DFT results

Calculations on KAuO2 (Cmce) with r2SCAN yield a volume of 16.5 Å³ per atom. Experimentally, KAuO2 (Pmmm) has a volume of 15.75 Å³/atom (diffraction).
Calculations on baddeleyite-type TiO2 with r²SCAN+rVV10 yield a volume of 9.6 Å³ per atom. As measured, it has a volume of 8.68 Å³/atom (diffraction).
Calculations on Ni7Cu (P4/mmm) with r2SCAN yield a volume of 10.6 Å³ per atom.
With r2SCAN, we obtain for Ca2CdWO6 (P21/c) a volume of 12.6 Å³ per atom.